Formula	Space group	System	Theory	Volume per atom [A^3/atom]	experiment
In4NP2As	Pm, No. 6	-	HSE06	23	-
Cd2PbRb2S4	C2/m, No. 12	-	HISS	29	-
ordered HgS0.75Te0.25	R3m, No. 160	-	vdW-DF2	32	-
Mn2SrBa2O8	R-3m, No. 166	(0001) plane strained biaxially by -0.75%	r2SCAN+rVV10	15	-
PbSnCd2Sb4	I-4, No. 82	-	r2SCAN	36	-
ScLuYb6O2	Fm-3m, No. 225	-	HSE06	26	-
ZnZr2N	Cmcm, No. 63	-	PBEsol	15	-
AlCuPt2	Pmmm, No. 47	-	PET-OMAD-S (machine-learned potential)	14	-
Pb2HgI4	C2/m, No. 12	-	HSE06	57	-
CuPtZr4	P4/mmm, No. 123	-	r2SCAN	20	-
NiHg	Pm-3m, No. 221	(001) plane strained biaxially by -2.25%	HISS	15	unstrained NiHg (P4/mmm): volume = 13.99 Å³/atom (diffraction)
BiLaNa2S4	P2/m, No. 10	-	r2SCAN	25	-
Ir2Ti2Y	Fmmm, No. 69	-	PET-OMat-S (machine-learned potential)	19	-
LiAuNb	Cmme, No. 67	3 GPa	PET-OMat-S (machine-learned potential)	16	-
Rh2LaGe2	I4/mmm, No. 139	-	r2SCAN	19	-
NaIO3	P63	-	vdW-DF3-opt2	16	NaIO3 (Pna21): volume = 14.94 Å³/atom (diffraction)